First-principles data

Crystal  Symmetry  Case  Theory  Remark  Result  measured
AgLaTe2  R-3m, No. 166  -  rev-vdW-DF2  -  volume 31 Å³/atom  -
Sc2RuNi  P4/mmm, No. 123  -  LDA  doubtful  density of states within about 0.2 eV of the Fermi level 0.413 states/eV per atom; mean Fermi velocity 3.880 10⁵ m/s  -
Ni5Sb  Cmmm, No. 65  -  r2SCAN  -  volume 12 Å³/atom  -
LaInAl3  I4mm, No. 107  -  HSE06  -  calculated band gap 0.0 eV  -
ordered Ba0.5Sr0.5Cl2  P4/nmm, No. 129  m/n superlattice, m = 2, n = 2  PBEsol  -  mean electron mass 0.44 m_e  -
Rh3Pd3Zn3InGa2  Cmm2, No. 35  -  PBEsol  -  volume 14 Å³/atom  -
Sc3InN4  Pm-3m  at 5 GPa  r2SCAN  -  volume 12 Å³/atom  -
LiLuNiSn  F-43m  -  r²SCAN+rVV10  -  volume 16 Å³/atom  -
HfSn3O8  P-4m2  -1% uniaxial strain along [001]  r2SCAN  -  volume 14 Å³/atom  -
zinc telluride  -  -  r²SCAN+D3(BJ)-ATM  -  volume 28 Å³/atom  volume 28.22 Å³/atom (diffraction)
A15 V3Ge  -  +1.2% strain applied along the [110] axis  HSE06  -  volume 13 Å³/atom  unstrained V3Ge (Pm-3n): volume 13.61 Å³/atom (diffraction)
Hf5In  P4/mmm, No. 123  -  rev-vdW-DF2  doubtful: it includes the strain energy of another functional's geometry  energy of formation 0.0 eV/atom  -
GdTeF  P4/nmm, No. 129  -  B3LYP  -  calculated band gap 1.4 eV  -
LuTi2Ga4  I4/mmm, No. 139  +3.6% strain applied along the [001] axis  rMS-RPBEl  -  calculated band gap 0.0 eV  -
Hg2MoWO8  C2  -  PBEsol  -  mean electron mass 0.79 m_e  -
PbMoF6  R-3, No. 148  -  SevenNet-0 (machine-learned potential)  -  shear modulus (Hill average) 8.43 GPa; Young's modulus (Hill average) 18.88 GPa; elastic constant C11 17.18 GPa; elastic constant C12 -3.97 GPa; elastic constant C13 9.65 GPa; elastic constant C33 29.37 GPa  -
sodium sulphide  P4_2/mnm, No. 136  -  DD-r²SCANH  -  calculated smallest direct gap 3.956 eV  -
ordered CdS0.25Se0.75  Pm, No. 6  biaxially strained by +1.6% in the (001) plane, cell otherwise fixed  HSE06  -  calculated smallest direct gap 1.526 eV; energy relative to the unstrained cell 5.068 meV/atom; mean in-plane stress, positive in tension 1.748 GPa  -
Li3Ag2HgAt6  P31m, No. 157  -  PBEsol  -  volume 38 Å³/atom  -
CdNbIr2  P4/mmm, No. 123  -  PBEsol  -  volume 16 Å³/atom  -
ordered Mg0.5Zn0.5S0.5Se0.5  R3m, No. 160  biaxially strained by -2.4% in the (10-10) plane, cell otherwise fixed  r2SCAN  -  energy relative to the unstrained cell 12.63 meV/atom; mean in-plane stress, positive in tension -3.798 GPa  -
RbKPdH2  I4mm  -  r2SCAN  -  volume 22 Å³/atom  -
CoNiCuSn2  P3m1, No. 156  biaxially strained by +2% in the (11-20) plane  HSE06  -  density of states within about 0.2 eV of the Fermi level 0.387 states/eV per atom; energy relative to the unstrained cell 8.342 meV/atom; mean in-plane stress, positive in tension 4.150 GPa  -
MgRh5  P-62m, No. 189  -  LDA  -  volume 14 Å³/atom  -
LaPt2Ag2  Fmmm, No. 69  -  PET-MAD-S 1.6 (machine-learned potential)  -  volume 21 Å³/atom  -
GaAl7N8  Cmmm  -2% biaxial strain in the (001) plane  HSE06  -  calculated smallest direct gap 5.243 eV  -
CdZn2Te3  P31m, No. 157  -  PBEsol  -  elastic constant C13 27.90 GPa; elastic constant C33 89.33 GPa; elastic constant C44 16.18 GPa; Poisson's ratio (Hill average) 0.317; longitudinal speed of sound in a polycrystal 3.531 km/s; transverse speed of sound in a polycrystal 1.830 km/s  -
Lu4CNO2  I4/mmm, No. 139  -  optB88-vdW  -  calculated band gap 0.0 eV  -
FrCs3Br4  Cmmm, No. 65  -  HSE06  -  lowest optical phonon at the zone centre (negative if imaginary) 24.53 cm⁻¹  -
ordered RbLiMg0.5Zn0.5Se2  C222, No. 21  -  r2SCAN  -  mean distance from Mg to its 4 nearest neighbours 2.589 Å  -
NaH2I  Pmmn, No. 59  -  r²SCAN+D3(BJ)  -  lowest optical phonon at the zone centre (negative if imaginary) -164.6 cm⁻¹; mean electronic relative permittivity 2.512; long-wavelength refractive index (mean over directions) 1.585  -
Ba2ReH7  Cm  -  PBEsol  -  energy of formation -0.5 eV/atom  -